| Crystal | Symmetry | System | Functional | Remark | Result | observed |
|---|---|---|---|---|---|---|
| gallium mononitride | - | (11-20) in-plane biaxial strain of +3% | r2SCAN | - | calculated min. direct gap 1.803 eV | unstrained GaN (2H, P63mc): band gap 3.39 eV (direct) |
| MnFe₂Co₃ | P4/mmm, No. 123 | (110) in-plane biaxial strain of +2.4% | HISS | - | calculated E_gap 0.00 eV | - |
| zinc zirconate | R3c, No. 161 | - | PBEsol | without LO-TO splitting | top zone-centre optical mode 727 cm^-1 | - |
| Hf₅ZrGa₂N₂ | Amm2, No. 38 | - | r2SCAN | - | mean density of states in a window of roughly ±0.2 eV centred on E_F 0.471 states/eV per atom | - |
| yttrium hypocarbide | P6₃/mmc, No. 194 | - | PBEsol | - | formation energy from the elements -0.30 eV/atom | - |
| Sr₂Bi₂O₇ | Imma, No. 74 | -1.6% [001] uniaxial strain | HSE06 | - | calculated E_gap 1.81 eV | - |
| zinc-blende beryllium monoxide | - | (110) in-plane biaxial strain of +1% | r2SCAN | - | volume per atom 7.0 Å³ per atom | unstrained BeO (P63mc): volume 6.90 Å³/atom (diffraction) |
| SrPdIn | C2/m | - | r2SCAN+SOC | - | mean density of states in a window of roughly ±0.2 eV centred on E_F 0.582 states/eV per atom | - |
| WRuIrCu | Pmmm, No. 47 | - | SevenNet-0 (machine-learned potential) | - | bulk modulus 308 GPa | - |
| Mn₂VAl₃ | P4/mmm, No. 123 | - | HSE06 | doubtful; without LO-TO splitting | top zone-centre optical mode 324 cm^-1 | - |
| HgCd₃O₄ | Pmmm, No. 47 | +1.5% [010] uniaxial strain | r2SCAN+D3(BJ)+SOC | - | calculated E_gap 0.00 eV | - |
| Mg₃Cd₂HgS₆ | P3m1, No. 156 | - | PBEsol | - | θ_D^el 239.6 K | - |
| epsilon-Ti2N | P42/mnm | +1.5% uniaxial strain along [110], other dimensions held | PBEsol | - | mean density of states in a window of roughly ±0.2 eV centred on E_F 0.490 states/eV per atom; energy relative to the unstrained structure 3.546 meV/atom; uniaxial tensile stress (negative in compression) 6.109 GPa | - |
| MoRu₃ | Pmm2, No. 25 | - | MACE-MPA-0 (machine-learned potential) | - | volume per atom 14.4 Å³ per atom | - |
| KAgAlGaS₄ | I-4, No. 82 | - | PBEsol | - | relative permittivity ε_r (electronic contribution, averaged over directions) 5.439; static refractive index n(0) averaged over directions 2.332 | - |
| CdZn₂SeTe₂ | P3m1, No. 156 | - | GLLB-SC | - | calculated min. direct gap 0.608 eV | - |